Calculated properties

Formula & Symmetry & Case & Functional & Remark & Result & observed \\
\hline
yttrium orthoaluminate & Imma, #74 & uniaxially strained by -0.75% along [001] & PBEsol & doubtful & hole mass (harmonic mean over directions) 1.001 m_e & - \\
GeN$_8$Si$_5$ & Pm, #6 & (001) in-plane biaxial strain of -3% & PBE & doubtful & mean electron mass 0.84 electron masses & - \\
GaLu$_2$O$_6$Sc & P-6m2, #187 & uniaxially strained by +3% along [1-100] & LDA & - & calculated smallest direct gap 2.829 eV & - \\
As5P3O12 & P1 & - & PBEsol+D3 & - & calculated smallest direct gap 3.071 eV & - \\
Co$_7$Mo$_3$Nb$_3$ & R3m, #160 & - & r²SCAN & - & density of states within about 0.4 eV of the Fermi level 1.130 states/eV per atom & - \\
Ba2YCu3O8 & P4/mmm & - & r²SCAN & - & volume 12.3 Å³ per atom & - \\
AlAuB$_7$Ir$_3$ & Pm, #6 & - & PET-OMat-S (machine-learned potential) & without LO-TO splitting & top optical phonon 725 cm⁻¹ & - \\
InGaAl2O6 & R3 & -3.6% biaxial strain in the (0001) plane & SCAN & - & calculated band gap 4.04 eV & - \\
MnZn & Pm-3m, #221 & - & LDA & - & volume 12.0 Å³ per atom & volume = 14.47 Å³/atom (diffraction) \\
CoGeTe$_2$ & C2/m, #12 & - & LDA & - & density of states within about 0.2 eV of the Fermi level 0.674 states/eV per atom; mean Fermi velocity 5.664 10⁵ m/s & - \\
B2 AuZn & - & (001) in-plane biaxial strain of -2% & AM05 & - & density of states within about 0.2 eV of the Fermi level 0.228 states/eV per atom; mean Fermi velocity 14.88 10⁵ m/s; energy relative to the unstrained cell 0.880 meV/atom; mean in-plane stress, positive in tension -0.971 GPa & - \\
Li$_4$N$_2$Sr & I4$_1$/amd, #141 & (001) in-plane biaxial strain of -0.5% & PBEsol & - & hole mass (harmonic mean over directions) 4.211 m_e; energy relative to the unstrained cell 0.416 meV/atom; mean in-plane stress, positive in tension -0.672 GPa & - \\
K3NiV2O8 & P-3m1 & - & r²SCAN & - & largest spin moment on one atom 1.900 μB & - \\
Mo$_4$S$_{10}$W & Cm, #8 & - & GFN1-xTB (tight binding) & doubtful & mean electron mass 0.80 electron masses & - \\
Ni$_4$Pt & R-3m, #166 & (0001) in-plane biaxial strain of -2% & PBE & - & lattice constant a 2.561 Å; lattice constant c 31.27 Å; density 12.05 g/cm³; mean distance to the nearest neighbour 2.489 Å; shortest distance from Pt to its first shell of neighbours 2.561 Å; longest distance from Pt to its first shell of neighbours 2.681 Å & - \\
InSbTe$_2$ & I4/mcm, #140 & - & PET-MAD-S 1.6 (machine-learned potential) & without LO-TO splitting & top optical phonon 157 cm⁻¹ & - \\
alpha-cristobalite germania & P4$_1$2$_1$2, #92 & - & MACE-MPA-0 (machine-learned potential) & - & energy relative to the P63/mmc structure -107.2 meV/atom & - \\
O$_{10}$PdPtSe$_4$ & P-1, #2 & uniaxially strained by +1.6% along [001] & rVV10 & - & lattice constant a 5.713 Å; lattice constant b 6.725 Å; lattice constant c 7.187 Å; density 5.400 g/cm³; mean distance to the nearest neighbour 1.788 Å; shortest distance from Pd to its first shell of neighbours 2.061 Å & - \\
MnHfO3 & R3c & - & MACE-MPA-0 (machine-learned potential) & not the ground state & bulk modulus 171 GPa & - \\
GeO$_6$Si$_2$ & C222, #21 & uniaxially strained by +1% along [010] & CHGNet 0.3.0 (machine-learned potential) & - & volume 14.9 Å³ per atom & - \\
AgAlOSe & Pmm2 & - & revPBE+D3(BJ) & - & density of states within about 0.2 eV of the Fermi level 0.122 states/eV per atom & - \\
HfNbSi$_8$Ti$_2$ & Amm2, #38 & - & PBEsol & - & density of states within about 0.4 eV of the Fermi level 0.338 states/eV per atom & - \\
Nb6SiAs & Pm-3 & - & r²SCAN & - & calculated band gap 0.00 eV & - \\
Ge$_4$S$_5$Te$_3$ & Cm, #8 & at the lattice parameters of Sn$_4$S$_5$Te$_3$ & PBE+SOC & - & density of states within about 0.4 eV of the Fermi level 0.316 states/eV per atom & - \\
Cd3ZnSe3Te & P3m1 & - & Stillinger-Weber (force field) & - & bulk modulus 54 GPa & - \\
LiBiO3 & R3c & - & MACE-MPA-0 (machine-learned potential) & - & elastic constant C44 53.46 GPa; Poisson's ratio (Hill average) 0.241; longitudinal speed of sound in a polycrystal 4.513 km/s; transverse speed of sound in a polycrystal 2.636 km/s; elastic Debye temperature 379.1 K & - \\
CrMnO$_8$V$_2$ & C2/m, #12 & (001) in-plane biaxial strain of +1% & SCAN & - & largest spin moment on one atom 3.587 μB & - \\
In$_2$PSb & Cm, #8 & - & PBE & doubtful: it includes the strain energy of another functional's geometry & energy of formation 0.09 eV per atom & - \\
trigonal tellurium & - & uniaxially strained by -1.5% along [1-100] & PBE+D3(BJ) & - & mean transverse strain 0.437 % & - \\
MoO2 & Fm-3m & - & LDA & doubtful: it includes the strain energy of another functional's geometry & energy of formation -2.11 eV per atom & MoO2 (P21/c): formation enthalpy = -588.9 kJ/mol (298 K) \\
Lu2AgTl & Fm-3m & at 4.5 GPa & PET-MAD-S 1.6 (machine-learned potential) & without LO-TO splitting & top optical phonon 116 cm⁻¹ & - \\
Al$_2$MgS$_2$Se$_2$ & R-3m, #166 & (0001) in-plane biaxial strain of -2.4% & PBE+D3(BJ) & - & lowest optical phonon at the zone centre (negative if imaginary) 39.75 cm⁻¹ & - \\